* AuI (P42/ncm): PBE+D3(BJ) volume 31.4 Å³/atom [experiment: volume 32.48 Å³/atom (diffraction)]
* InGaO3 (R3c), +1.6% biaxial strain in the (0001) plane: DFT-PBEsol volume 11.2 Å³/atom [experiment: unstrained InGaO3 (P63/mmc): volume 11.42 Å³/atom (diffraction)]
* WMo3S8 (Imm2): PET-OMat-S+D3(BJ) (machine-learned potential) volume 17.5 Å³/atom
* Hg3 S2 Se1 (P3m1, No. 156), pressure: 2 GPa: DFT (LDA) volume 25.0 Å³/atom
* ZrO2 (P42/nmc): DFT (LDA) volume 10.8 Å³/atom [experiment: volume 11.13 Å³/atom (diffraction)]
* Ba2SrTi3O9 (P4mm), -0.8% biaxial strain in the (001) plane: rigid-ion Morse (force field) (remark: doubtful) volume 12.5 Å³/atom
* Bi1 Li2 S4 Y1 (C2/m, No. 12): LAK volume 21.7 Å³/atom
* lead-tin yellow type I (Pb2SnO4) (P42/mbc, No. 135), pressure: 4 GPa: SevenNet-l3i5 (machine-learned potential) volume 17.0 Å³/atom